When TiAu (Pm-3m) is measured, the volume is 17.23 Å³/atom (diffraction). BLYP predicts that B11 TiAu (space group #129) has a volume of 18.1 Å³/atom. When MoO3 (Pnma) is measured, a = 3.958, b = 13.864, c = 3.698 Å (orthorhombic layered alpha, powder XRD, on the paper's own axes). r²SCAN gives molybdite (molybdenum trioxide) a lattice constant a of 14.444 Å, a lattice constant b of 3.677 Å and a lattice constant c of 3.917 Å. As measured, Mg2Ge (Fm-3m) has a refractive index of 3.73. r2SCAN with independent particles and HSE06's gap predicts that antifluorite magnesium germanide (space group #225) (on the r2SCAN structure) (remark: at long wavelengths) has a refractive index of 3.62 and a birefringence of 0.000. rev-vdW-DF2 gives tungsten oxytetrafluoride (space group #2) a lattice constant a of 5.119 Å, a lattice constant b of 8.693 Å, a lattice constant c of 8.722 Å, a cell angle α of 112.39 degrees, a cell angle β of 93.45 degrees and a cell angle γ of 93.61 degrees.